First-principles data

EuGe2-type CaSi2, biaxially strained by -2.25% in the (11-20) plane by DFT-LDA (remark: without LO-TO splitting) → top zone-centre optical mode 465 1/cm; vs lab value: unstrained CaSi2 (layered Zintl phase, R-3m): highest zone-centre phonon = 415 cm⁻¹ (powder, Raman spectroscopy)
Co3Pd (P-3m1) by PET-OMat-S (machine-learned potential) (remark: without LO-TO splitting) → top zone-centre optical mode 275 1/cm
InLiO (P4/mmm), biaxially strained by -1.5% in the (001) plane by SevenNet-l3i5 (machine-learned potential) (remark: without LO-TO splitting) → top zone-centre optical mode 449 1/cm
InTe, 2D sheet by r2SCAN meta-GGA (remark: without LO-TO splitting) → top zone-centre optical mode 206 1/cm
2H-GaP by DFT (PBE) (remark: without LO-TO splitting) → top zone-centre optical mode 354 1/cm; vs lab value: GaP (F-43m): highest zone-centre phonon = 364.8 cm⁻¹ (far-infrared ellipsometry)
HfSSe (C2/m), under +2.4% shear between [010] and [100] by PBE+D3(BJ) (remark: without LO-TO splitting) → top zone-centre optical mode 309 1/cm
Ge5Si (Imm2) by PET-MAD-S 1.6 (machine-learned potential) (remark: without LO-TO splitting) → top zone-centre optical mode 383 1/cm
wurtzite CdSe, +3% [0001] uniaxial strain by Stillinger-Weber (force field) (remark: without LO-TO splitting) → top zone-centre optical mode 256 1/cm
KBaTiNbO6 (F-43m) by DFT (PBEsol) (remark: without LO-TO splitting) → top zone-centre optical mode 814 1/cm
Ta3NbO10 (Amm2), at 4.5 GPa by DFT (PBEsol) (remark: without LO-TO splitting) → top zone-centre optical mode 1035 1/cm
La2O3 (P-3m1), -2.4% biaxial strain in the (10-10) plane by DFT-LDA (remark: without LO-TO splitting) → top zone-centre optical mode 457 1/cm; vs lab value: unstrained La2O3 (P-3m1): highest zone-centre phonon = 408 cm⁻¹ (single crystal, Raman spectroscopy)
HgZn2SeTe2 (P3m1), under biaxial strain of +4.5% in the (10-10) plane, other dimensions fixed by DFT (PBEsol) (remark: without LO-TO splitting) → top zone-centre optical mode 183 1/cm